LDA gives Zn$_{2}$AsF in R3m, rhombohedral (at p = 2 GPa) (remark: doubtful: so small a gap may close between the k-points) a calculated electronic band gap of 0.06 eV.

MACE-MPA-0 (machine-learned potential) gives SnSi$_{3}$ in P3m1, trigonal (fixed GeSi$_{3}$ cell) a bulk modulus B$_{0}$ of 122 GPa.

PBE gives Fe$_{4}$Co$_{3}$Pt in P4/mmm, tetragonal ((100)-plane biaxial strain: -2%) a net magnetization of 2.13 μB per atom.

LDA predicts that InAl2As3 in I-4m2 has a lowest optical-branch frequency at the BZ center (negative for an imaginary mode) of 62.12 cm⁻¹.

SevenNet-0 (machine-learned potential) predicts that HgMg$_{7}$S$_{6}$Te$_{2}$ in P3m1, trigonal has a second-order elastic constant C$_{44}$ of 14.58 GPa, a Poisson's ratio (Hill) of 0.338, a v$_{L}$ (polycrystal) of 4.536 km s⁻¹, a v$_{t}$ (polycrystal) of 2.244 km s⁻¹ and an elastic-constant Debye temperature T$_{D}$ of 252.6 K.

r²SCAN gives orthorhombic Cu$_{2}$GeSe$_{3}$ ((001)-plane biaxial strain: +0.5%) an average volume per atom of 21.7 Å^3/atom. Experiment gives unstrained Cu2GeSe3 (Cc) a volume of 21.48 Å³/atom (293 K, diffraction).

PBEsol+D3(BJ) predicts that alpha-SnO (remark: without LO-TO splitting) has a top zone-centre optical mode of 478 cm⁻¹.

MACE-MPA-0 (machine-learned potential) predicts that Ni$_{2}$AgIn in P$\bar{6}$m2, hexagonal has a bulk modulus B$_{0}$ of 95 GPa.

PBEsol gives Al$_{3}$PAsSb in P3m1, trigonal (+2% uniaxial deformation along [11$\bar{2}$0], cell otherwise fixed) a calculated electronic band gap of 0.38 eV.

CHGNet 0.3.0 (machine-learned potential) predicts that Bi$_{2}$RuAlO$_{6}$ in P4/mmm, tetragonal has an average volume per atom of 11.9 Å^3/atom.

r²SCAN gives HfTiO$_{4}$ in P2$_{1}$/c, monoclinic a lowest optical-branch frequency at the BZ center (negative for an imaginary mode) of -158.2 cm⁻¹.

r²SCAN predicts that TiVSi4 in Amm2 has a mass density of 4.327 g/cm^3, a mean nearest-neighbour distance of 2.468 Å, a cell parameter a of 3.554 Å, a cell parameter along the b axis of 3.461 Å, a c lattice constant of 13.18 Å and an avg. NN distance at the V site (10 neighbors) of 2.595 Å.

MACE-MPA-0 (machine-learned potential) gives Ti3GeO8 in P3m1 (+2% biaxial strain in the (11-20) plane) an E$_{strained}$ − E$_{unstrained}$ of 4.298 meV per atom and an avg. in-plane stress (+ = tension) of 1.543 GPa.

PBEsol gives Mn$_{5}$O$_{8}$ in C2/m, monoclinic ((001)-plane biaxial strain: +1%) (remark: doubtful: this method may have relaxed the cell to another structure than the given one) an average volume per atom of 10.1 Å^3/atom. As measured, unstrained Mn5O8 (C2/m) has a volume of 10.42 Å³/atom (diffraction).

r²SCAN predicts that ScNbO$_{4}$ in Cmmm, orthorhombic (+6.75% [001]/[100] shear strain) has a hole effective mass (harmonic mean over directions) of 2.231 m₀.

PET-OMAD-S (machine-learned potential) predicts that Sr$_{2}$CdInBi$_{4}$ in I$\bar{4}$m2, tetragonal has a lowest optical-branch frequency at the BZ center (negative for an imaginary mode) of 30.20 cm⁻¹.

PBEsol gives Ti$_{7}$CoSi$_{8}$ in Pm, monoclinic a heat of formation of -0.74 eV per atom.

PBEsol gives Cd$_{5}$Se$_{4}$Te in I$\bar{4}$m2, tetragonal a hole effective mass (harmonic mean over directions) of 0.121 m₀.

PBE+U predicts that Cs$_{2}$V$_{5}$O$_{13}$ in I4mm, tetragonal has a maximum local spin moment of 0.980 μ_B.

r²SCAN gives HfTi$_{3}$Si$_{2}$Ge$_{2}$ in Pm, monoclinic ([100] axis strained uniaxially by +1%) a density of electronic states g(E) within roughly 0.2 eV on either side of the Fermi level of 0.259 states/eV per atom.

PET-OMat-S+D3(BJ) (machine-learned potential) predicts that InB3N3P in Pmm2 has a heat of formation of -0.07 eV per atom.

rev-vdW-DF2 predicts that Zr$_{2}$CN in R$\bar{3}$m, rhombohedral ((0001)-plane biaxial strain: -1%) has a density of electronic states g(E) within roughly 0.2 eV on either side of the Fermi level of 0.255 states/eV per atom and an average Fermi velocity of 8.097 10⁵ m/s.

rigid-ion Morse (force field) gives ScAlO$_{3}$ in R3, rhombohedral an average volume per atom of 10.1 Å^3/atom. Measurements on ScAlO3 (Pnma) find a volume of 9.30 Å³/atom (293 K, diffraction).

MACE-MPA-0 (machine-learned potential) predicts that Fe$_{9}$NiPd$_{2}$ in P4/mmm, tetragonal has an average volume per atom of 12.6 Å^3/atom.